Experiment gives In (I4/mmm) a volume of 26.02 Å³/atom (diffraction). When bcc In is calculated with DFT (LDA), the mean atomic volume is 24.9 Å3/atom.
When YInSc4Ga2N8 in C222 is calculated with DFT (PBE), the mean atomic volume is 11.8 Å3/atom.
We ran MACE-MPA-0 (machine-learned potential) on SrPt3O4 in Pm-3n and found that its mean atomic volume is 12.9 Å3/atom.
When BiSbSTe2 in C2/m is calculated with PBE+D3, the mean atomic volume is 31.7 Å3/atom.